Crystal  Symmetry  Case  lab value  Method  Remark  Result
TaCa₂Na₃O₆  Fddd  -  a = 6.595, b = 9.493, c = 19.64 Å (298 K, diffraction, on the paper's own axes)  hybrid DFT (HSE06)  -  cell parameter a 6.586 Å; b lattice parameter 9.493 Å; cell length c 19.61 Å; D_calc 4.617 g/cm^3; avg. NN distance r_NN 2.154 Å; shortest interatomic contact 2.005 Å
Ac₂NOCl  P3m1  I dopant on a Cl site, 1-in-9 replacement  -  DFT-LDA  doubtful: it includes the strain energy of another functional's geometry  substitution energy 1.36 eV
NaLiSiH6  P312  neutral Na-on-Si antisite, 72-atom cell, from the pure elements  -  MACE-MPA-0 (machine-learned potential)  -  E_form 2.98 eV
BiCdCsBr₆ (112̄0) surface  P312  d_slab = 14.5 Å  -  PET-OMAD-S (machine-learned potential)  -  surface energy γ 0.12 J m⁻²
Ca2CdSb2  Pnma  (010) surface, 9.2 Å film  -  DFT (PBEsol)  -  avg. NN distance r_NN 2.915 Å; film thickness (nucleus to nucleus) 7.424 Å; shortest interatomic contact 2.783 Å
MnYCsBr₆ (112̄0) surface  P312  d_slab = 14.0 Å  -  HISS  -  highest spin magnetic moment among all atomic sites 4.705 Bohr magnetons
Ti2Mo5  R-3m  -  -  DFT (r2SCAN)  -  cell parameter a 4.437 Å; cell length c 19.23 Å
FeTi₄ (100) surface  I4/m  d_slab = 7.1 Å  -  DFT (PBEsol)  -  surface energy γ 2.43 J m⁻²
GaRhV₆  Pm3̄  -  -  WC  -  electronic DOS in a window of about ±0.4 eV centered on the Fermi energy 1.132 states/eV per atom
Ga₄Cr₂Sc  I4/mmm  -  -  r²SCAN+rVV10  -  net spin moment 0.20 μB per atom
SrGeTeO₆ (112̄0) surface  P312  d_slab = 7.6 Å  -  DFT-LDA  doubtful: it includes the strain energy of another functional's geometry  surface energy γ 1.55 J m⁻²
Ni₄TiZr₃Ge₄  P4̄3m  -  -  PBE0  -  volume 16.1 Å3/atom